MACE-MPA-0 (machine-learned potential) predicts that Y2TaPO8 in Cm (remark: without LO-TO splitting) has a highest zone-center phonon of 890 cm⁻¹.
DFT (PBEsol) predicts that hcp Cd in P63/mmc (at 6 GPa) has a calculated band gap of 0.00 eV. When Cd (P63/mmc) at ambient pressure is measured, the band gap is 0 eV (a metal, no gap).